With r2SCAN, we obtain for NbTi3 in I4/mmm a ΔH_f of 0.09 eV atom⁻¹.
Calculations on hexagonal RbYS2 in P63/mmc with HSE06 yield a theoretical bandgap energy of 3.35 eV. As measured, RbYS2 (R-3m) has a band gap of 4.04 eV (doped, band edge in photoluminescence excitation).
With optB88-vdW, we obtain for monoclinic ordered Ga2Se2.5S0.5 in Cm (remark: doubtful: it includes the strain energy of another functional's geometry) an excess enthalpy over a mechanical mixture of Cm Ga2S3 and Cm Ga2Se3 of 5.149 meV atom⁻¹.
Calculations on 2H-WSe2 ([11-20]–[0001] shear strain: +1.5%) with GFN1-xTB (tight binding) yield an E(ε) − E(0) of 0.225 meV atom⁻¹ and a tangential stress of 0.247 GPa.
Calculations on Rb3YCl6 in R-3 with LDA (remark: doubtful) yield a m_h* (harmonic average over directions) of 3.838 m_0.
With HSE06, we obtain for cubic TiAu2Zn in Fm-3m an average DOS within approximately ±0.2 eV of the Fermi level of 0.404 states/eV per atom and a ⟨v_F⟩ of 6.446 10⁵ m/s.
With PET-MAD-S 1.6 (machine-learned potential), we obtain for hexagonal ZrAl2 in P6/mmm (-4.5% strain applied along the [1-100] axis) an E(ε) − E(0) of 20.48 meV atom⁻¹ and a uniaxial stress (tension positive) of -8.557 GPa.
With r2SCAN, we obtain for orthorhombic TiIrRhPt in Pmmm a ΔH_f of -0.83 eV atom⁻¹.
Calculations on rhombohedral CdAl4P4Te in R3m with LDA (remark: doubtful: it includes the strain energy of another functional's geometry) yield a ΔH_f of -0.46 eV atom⁻¹.
Calculations on rhombohedral ordered In0.6Ga0.2Al0.2N in R3m with PET-MAD-S 1.6 (machine-learned potential) yield a ΔH_f of -0.43 eV atom⁻¹.
Calculations on GaAl6P6As in R3m with revPBE0 yield a volume per atom of 21.0 Å³ per atom.
With r2SCAN, we obtain for Al4PSb3 in I-42m a volume per atom of 26.9 Å³ per atom.
Calculations on orthorhombic Li3VSe2Te2 in Cmm2 (using the Li3NbSe2Te2 cell parameters) with LDA yield a theoretical bandgap energy of 1.04 eV.
Calculations on rhombohedral CaSc2ZrO6 in R3 (under 7.5 GPa pressure) with r2SCAN yield a static ε_r of 15.7.
With r2SCAN, we obtain for cristobalite-type GeO2 in P41212 a stiffness matrix element C44 of 43.42 GPa, a maximum zone-centre vibrational frequency of the computational cell of 940.3 1/cm, a ν_H of 0.024, a polycrystalline longitudinal sound velocity of 3.472 km/s, a polycrystalline transverse sound velocity of 2.425 km/s and a Debye temperature (elastic) of 320.3 K. Experimentally, GeO2 (amorphous) has a longitudinal speed of sound of 3.61 km/s (290 K), a transverse speed of sound of 2.21 km/s (290 K) and a Debye temperature of 307 K (from elastic constants, sound velocities). Experimentally, GeO2 (amorphous, vitreous) has a Poisson's ratio of 0.197 (298 K).
With TASK, we obtain for InTe in R-3m (-2.4% biaxial strain in the (0001) plane, other dimensions held) a theoretical direct gap E_g,dir of 1.679 eV. In the lab, unstrained InTe (I4/mcm) shows a band gap of 0.22 eV (polycrystal, optical absorption).
Calculations on tetragonal InGa2Bi3 in I-4m2 with PET-OMAD-S (machine-learned potential) yield a stiffness matrix element C44 of 21.46 GPa, a ν_H of 0.323, a polycrystalline longitudinal sound velocity of 2.830 km/s, a polycrystalline transverse sound velocity of 1.448 km/s and a Debye temperature (elastic) of 149.5 K.
With r2SCAN, we obtain for tetragonal Pt3AuZn4 in P4/mmm a room-temperature resistivity of 6.5 uOhm cm.
Calculations on orthorhombic TaZr2W2Mo in Amm2 with PET-OMAD-S (machine-learned potential) yield a ΔH_f of 0.07 eV atom⁻¹.
Calculations on rhombohedral InB3As4 in R3m (under 10 GPa pressure) with r2SCAN+SOC yield a volume per atom of 15.2 Å³ per atom.
With PET-OMat-S (machine-learned potential), we obtain for MgTiIrIn in F-43m (remark: without LO-TO splitting) a highest optical phonon frequency at Γ of 296 1/cm.
With PBEsol, we obtain for monoclinic LuH2Se2Cl in P21/m a Debye temperature (elastic) of 151.1 K.
With r2SCAN+D3(BJ), we obtain for GaAl4N5 in I-4 (remark: doubtful) an electron effective mass of 0.38 m_0.
With LDA, we obtain for tetragonal LaY2Cu in P4mm a volume per atom of 25.8 Å³ per atom.
With AM05, we obtain for monoclinic K4Pd2S3O3 in Cm (remark: doubtful) an electron effective mass of 1.49 m_0.
With r2SCAN, we obtain for Ba2AlSi in Amm2 a volume per atom of 34.9 Å³ per atom.
With rVV10, we obtain for tetragonal BeHg3S4 in I-42m (remark: without LO-TO splitting) a highest optical phonon frequency at Γ of 472 1/cm.
With HSE06+BSE, we obtain for Ta2O5 in Pmmn (+1.6% biaxial strain in the (100) plane, other dimensions held) an exciton binding energy (lowest direct state) of 0.859 eV and an index of refraction at 589 nm (excitons included) of 2.214. Measurements on unstrained Ta2O5 (phase not stated) find a refractive index of 2.24 (single crystal, at 514.5 nm).
With HSE12s, we obtain for tetragonal HfMnAu4 in P4/mmm (under 4 GPa pressure) a magnetic moment per atom of 0.74 μ_B/atom.
Calculations on orthorhombic InAl5PAs5 in Pmm2 (under 4 GPa pressure) with PBEsol yield a volume per atom of 22.2 Å³ per atom.
Calculations on monoclinic Sr2SbSnP in P21/m with PBEsol yield a lowest zone-center optical phonon frequency (negative if imaginary) of 43.49 1/cm.
Calculations on monoclinic ordered Ga0.5Al0.5P0.375As0.625 in Cm with MACE-MPA-0 (machine-learned potential) yield a ΔH_f of -0.46 eV atom⁻¹.